## orthorhombic tin sulfide (SnS) in Pnma, (010) surface, 6.0 Å thick
HSE06@PBE results
electron affinity: 4.08 eV
experimental value: SnS (Pnma): electron affinity = 3.65 eV (single crystal, 300 K, XPS and IPES)

## WSSe in P-3m1, sheet, 3 layers
r2SCAN results
remark: doubtful
electron affinity: 4.31 eV

## trigonal In2NAs (11-20) surface in P3m1, 7.7 Å thick
PBE+D4 results
electron affinity: 4.48 eV

## PbSn4Se5 in I4/mmm, (100) surface, 4.2 Å film
PBE results
electron affinity: 3.52 eV

## ilmenite CdSnO3 (11-20) surface, 5.5 Å thick
PBE results
electron affinity: 5.26 eV

## BN in P-6m2, sheet, 2 layers
PBEsol results
remark: doubtful
electron affinity: 1.55 eV
experimental value: BN (cubic, F-43m): electron affinity = -0.3 eV

## rhombohedral PbSnSeTe (11-20) surface in R3m, 8.8 Å thick
HSE06@PBE results
electron affinity: 3.52 eV

## orthorhombic Ge2N2O (010) surface in Cmc21, 8.8 Å thick
RPBE results
electron affinity: 4.73 eV

## GaSb-I (110) surface, 17.6 Å thick
PBE+D3 results
electron affinity: 4.08 eV
experimental value: electron affinity = 4.06 eV (single crystal, (110) face, photoelectric threshold minus gap)

## LiBC in P63/mmc, (11-20) surface, 5.5 Å film
PBEsol results
electron affinity: 3.38 eV

## orthorhombic calcium zinc fluoride (CaZnF4) in Cmmm, (010) surface, 14.1 Å thick
vdW-DF-cx results
electron affinity: 3.33 eV

## SiO2, (110) film, about 9 Å thick
RPBE results
electron affinity: 4.17 eV

## tetragonal barium lead tin oxide (BaPbSn2O6) in I-42m, (100) surface, 11.7 Å thick
PBEsol results
electron affinity: 5.01 eV

## alpha-GeS, isolated sheet, 5-layer
rVV10 results
electron affinity: 3.68 eV
experimental value: GeS (Pnma): electron affinity = 4.11 eV (photoemission ionisation energy minus band gap)

## rhombohedral Al2CS (11-20) surface in R3m, 10.4 Å thick
HSEsol results
electron affinity: 3.63 eV

## orthorhombic Al3P2As (100) surface in Imm2, 5.9 Å thick
HSE06 results
electron affinity: 5.01 eV

## wurtzite AlP (10-10) surface in P63mc, 6.7 Å thick
r2SCAN results
electron affinity: 3.85 eV

## molybdenum sulfide (MoS2), neutral sulfur vacancy (VS) in a sheet, 36-atom simulation cell, biaxially strained in-plane by +1.2%
PBEsol results
electron affinity: 4.81 eV

## trigonal tin carbide (SnC) in P3m1, (11-20) surface, 3.6 Å thick
PBE results
electron affinity: 3.72 eV

## SnGeSeTe in R3m, (010) surface, 8.4 Å film
optB88-vdW results
electron affinity: 4.27 eV

## monoclinic HfZrSSe3 in Pm, isolated sheet, 1-layer
LDA results
electron affinity: 5.42 eV

## beta-GaN (110) surface, 4.8 Å thick
PBEsol results
electron affinity: 4.27 eV
experimental value: GaN (wurtzite, P63mc): electron affinity = 4.2 eV

## tetragonal BiSi2NbO8 (100) surface in I-4m2, 10.3 Å thick
PBE results
electron affinity: 4.77 eV

## wolframite InNbO4 (001) surface, 10.3 Å thick
r2SCAN results
electron affinity: 3.90 eV